Calculated properties

[B3LYP] α-SnO [P4/nmm] (remark: it relaxed far from the starting structure): formation energy = -1.29 eV per atom; vs experiment: formation enthalpy -286 kJ/mol (tetragonal)
[RPBE] potassium sulfide (K2S) [Fm-3m, no. 225]: formation energy = -1.03 eV per atom; vs experiment: formation enthalpy -380.7 kJ/mol, or -1.315 eV/atom (298 K)
[PBEsol] orthorhombic arsenic pentoxide: formation energy = -1.18 eV per atom; vs experiment: formation enthalpy -221.1 kcal/mol (298 K)
[rev-vdW-DF2] monoclinic cesium dihydrogen phosphate [P21/m, no. 11]: formation energy = -1.90 eV per atom; vs experiment: formation enthalpy -374 kcal/mol (298 K)
[revPBE+D3] sodium trititanate (Na2Ti3O7) [P21/m, no. 11]: formation energy = -2.71 eV per atom; vs experiment: formation enthalpy -3479.8 kJ/mol (monoclinic, 298.15 K)
[r²SCAN+rVV10, corrected for spin-orbit coupling] Ba2BiInSe5 [Cmc21]: formation energy = -1.42 eV per atom
[PBEsol] Tl2Cu2SnS4 [Ibam]: formation energy = -0.31 eV per atom
[r²SCAN+rVV10] iron disilicide (FeSi2) [Cmce, no. 64]: formation energy = -0.31 eV per atom; vs experiment: formation enthalpy -18.6 kcal/mol (298 K)
[r2SCAN] NaCl-type rubidium hydride: formation energy = -0.26 eV per atom; vs experiment: formation enthalpy -52.3 kJ/mol (powder, tabulated standard enthalpy of formation)
[rev-vdW-DF2] Sc2ZnS4 [Fd-3m, no. 227]: formation energy = -1.70 eV per atom
[r²SCANh] B1 lanthanum nitride: formation energy = -1.54 eV per atom; vs experiment: formation enthalpy -301.7 kJ/mol (298 K)
[vdW-DF2] MAX-phase V2GeC: formation energy = -0.29 eV per atom
[optB88-vdW] Mg2Ca [P63/mmc, no. 194]: formation energy = -0.15 eV per atom; vs experiment: formation enthalpy -40.2 kJ/mol (Laves phase, 298 K, Sn solution calorimetry)
[vdW-DF3-opt2] rhombohedral vanadium sesquioxide: formation energy = -2.49 eV per atom; vs experiment: formation enthalpy -296 kcal/mol, or -2.57 eV/atom (298 K)
[revPBE+D3] AgAsSe2 [R-3m]: formation energy = -0.10 eV per atom; vs experiment: AgAsSe2 (phase not stated): formation enthalpy -54.4 kJ/mol (298 K, EMF)
[PBE] neodymium aluminate (NdAlO3) [R-3c, no. 167]: formation energy = -3.22 eV per atom; vs experiment: formation enthalpy -1794.1 kJ/mol (perovskite, 298 K)
[MS2] trirutile cobalt antimonate: formation energy = -1.41 eV per atom
[vdW-DF3-opt2] Heusler AlTaNi2: formation energy = -0.47 eV per atom
[r²SCAN, corrected for spin-orbit coupling] vacancy-ordered double perovskite cesium tellurium bromide [Fm-3m, no. 225]: formation energy = -1.24 eV per atom
[r2SCAN] hexagonal yttrium orthoaluminate: formation energy = -3.52 eV per atom; vs experiment: YAlO3 (perovskite, Pnma): formation enthalpy -3.7589 eV/atom (298 K)
[rVV10] Hf3Ge2 [P4/mbm, no. 127]: formation energy = -0.60 eV per atom
[revPBE+D3] terbium phosphate (TbPO4) [I41/amd, no. 141]: formation energy = -2.99 eV per atom; vs experiment: formation enthalpy -1969 kJ/mol (powder, 298.15 K, oxide-melt solution calorimetry)
[HSE06] lutetium nickel borocarbide (LuNi2B2C) [I4/mmm, no. 139]: formation energy = -0.47 eV per atom
[vdW-DF-cx] PbBiO2Cl [Cmcm]: formation energy = -1.38 eV per atom
[LDA] Zn2CaN2 [P-3m1, no. 164]: formation energy = -0.67 eV per atom
[vdW-DF2] Na7Co2O6 [C2/c]: formation energy = -1.60 eV per atom
[OFR2] C15 Pt2Ho: formation energy = -1.16 eV per atom
[AM05] L12 LuPt3 [Pm-3m]: formation energy = -1.01 eV per atom
[vdW-DF3-opt2] indium arsenide (InAs): formation energy = -0.21 eV per atom; vs experiment: formation enthalpy -57.7 kJ/mol (ZnS type, 298 K)
[r²SCAN+D4] TiCu2Rb2S4 [P42/mcm, no. 132]: formation energy = -1.23 eV per atom
[PBE+D3] aragonite (calcium carbonate): formation energy = -2.32 eV per atom; vs experiment: formation enthalpy -1207 kJ/mol (BaCO3 type, 298 K)
[revPBE] 8H hexagonal perovskite Ta3Ba4LiO12: formation energy = -2.81 eV per atom